Calculated properties

We ran B3LYP on CuAu-type InGaP2 and found that its calculated bandgap energy is 1.87 eV. Measurements on InGaP2 (phase not stated) find a band gap of 1.83 eV (p-type).

We ran r²SCAN+rVV10 on L10 iron palladium (ferromagnetic) and found that its electronic DOS in a window of about ±0.4 eV centered on the Fermi energy is 0.605 states/eV per atom, its degree of spin polarisation around EF is -58.95 % and its largest local spin magnetic moment μ_spin is 3.177 μ_B. Experiment gives FePd (P4/mmm) an ordered moment of 3.01 μB (for Fe, extrapolated from room temperature to 0 K, by neutron diffraction).

We ran PBE0 on cubic aluminum trifluoride and found that its calculated bandgap energy is 10.81 eV. As measured, AlF3 (R-3c) has a band gap of 11.0 eV (approximate value).

When intermetallic Fe2CoMn (P4/mmm) is calculated with PBEsol (remark: doubtful), the magnetization M is 0.71 μB per atom.